DFT results

W substituting for Ti in SiTiN2 (R-3m) (1 in 7) was studied in optB88-vdW (remark: doubtful: it includes the strain energy of another functional's geometry), where its substitution energy equals 3.2 eV. A (11-20) slab of CsRbClI (R3m) (10.2 Å thick film) was studied in LAK, where its calculated band gap equals 3.9 eV. Sc$_2$GaAlN$_4$ (P3m1) was studied in DFT-PBEsol, where its formation energy equals -1.4 eV per atom. Within PET-OMat-S (machine-learned potential), a neutral V$_\text{N}$ center (site 4 of 4) in In$_3$AlN$_4$ (P3m1) (32-atom simulation cell, with respect to the elemental phases) is found to have a formation energy of 1.0 eV. Within DFT-PBE, La$_2$HfZrO$_7$ (Imma) is found to have a volume of 14 Å³ per atom. Within DFT-PBE, a Mn$_\text{Si}$ center (next to 4 Ge) in Ge$_2$Si (C2/m) (dopant: Mn, 25%) is found to have a net spin moment of the cell of 3.002 μB and a largest spin moment on one atom of 3.127 μB. In$_2$PAs (P2$_1$3) was studied in GFN1-xTB (tight binding), where its bulk modulus equals 65 GPa. A thin film exposing the (110) face of Na$_2$Se (~10 Å thick, outermost Na replaced by Li) was studied in DFT (r2SCAN), where its calculated band gap equals 2.8 eV. Within r2SCAN+D3(BJ), S substituting for Cl in β-MgCl2 (P-3m1) (under +1% of biaxial strain in the (0001) plane, 1 in 36) (remark: doubtful: it includes the strain energy of another functional's geometry) is found to have a substitution energy of 3.1 eV. Within DFT-PBE, a two-dimensional structure of Hf$_3$S$_3$TeSe$_2$ is found to have a mean distance to the nearest neighbour of 2.622 Å, a height between the outermost atoms of 3.276 Å, a lattice constant a of 6.484 Å, a mean distance from Te to its 3 nearest neighbours of 2.908 Å and a mean distance from Se to its 3 nearest neighbours of 2.690 Å. Within MACE-MPA-0 (machine-learned potential), CsPbBr$_2$Cl (P4/mmm) is found to have a bulk modulus of 21 GPa. Mg$_2$PCl (P3m1) was studied in HSE06@PBE, where its calculated smallest direct gap equals 2.556 eV. Within DFT (r2SCAN), LuNaSSe (I4$_1$md) is found to have a lattice constant a of 5.580 Å, a lattice constant c of 11.58 Å, a density of 5.691 g/cm³, a mean distance to the nearest neighbour of 2.719 Å and a shortest distance between two atoms of 2.646 Å. The (11-20) surface of PtNi2Si6 (P-3m1) (3.9 Å film) was studied in DFT-PBE, where its density of states within about 0.2 eV of the Fermi level equals 0.387 states/eV per atom. FePdSi4 (R-3m) was studied in DFT (r2SCAN), where its density of states within about 0.4 eV of the Fermi level equals 0.331 states/eV per atom. A (100) slab of WMnCo$_2$P$_2$ (Pmn2$_1$) (5.3 Å thick film) was studied in DFT-PBEsol, where its work function equals 4.8 eV. Within DFT (LDA), a (11-20) slab of InGaAsSb (R3m) (4.3 Å thick film) is found to have an electron affinity of 3.9 eV. In the lab, ZnSe0.5Te0.5 (alloy, F-43m) shows a band gap of 2.12 eV. Within DFT-PBEsol, Zn2SeTe (P3m1) is found to have a calculated smallest direct gap of 0.450 eV. A Mo$_\text{Zr}$ center in ZrTi$_3$N$_4$ (Cmmm) (sublattice concentration 1/4) was studied in PET-OMat-S (machine-learned potential), where its substitution energy equals 2.6 eV. Within DFT-PBE, Bi substituting for Te (next to 3 W) in WMoSe2Te2 (P3m1) (1 in 8) is found to have a calculated widest gap near the Fermi level of 0.290 eV and a calculated gap between filled and empty levels of 0.000 eV. Within DFT-PBEsol, a neutral V$_\text{Na}$ center (3-fold site) in Na$_6$PBi (P-6m2) (24-atom simulation cell, with respect to the elemental phases) is found to have a formation energy of 1.2 eV. Measurements on SiO2 (phase not stated) find an electron affinity of 0.9 eV. The (110) surface of orthorhombic tridymite (SiO2) (C2221) (13.2 Å film) was studied in HSE06@PBE, where its electron affinity equals 4.4 eV. Experiment gives CdTe (P63mc) a band gap of 1.47 eV (film, UV-Vis absorption). Within HSE06@PBE, a neutral V$_\text{Te}$ center in wurtzite CdTe (P6$_3$mc) (supercell size: 36 atoms) is found to have a calculated widest gap near the Fermi level of 1.688 eV and a calculated gap between filled and empty levels of 1.688 eV. The (11-20) surface of NaInS2 (R-3m) (3.8 Å film) was studied in DFT-PBE, where its ionization energy equals 5.9 eV.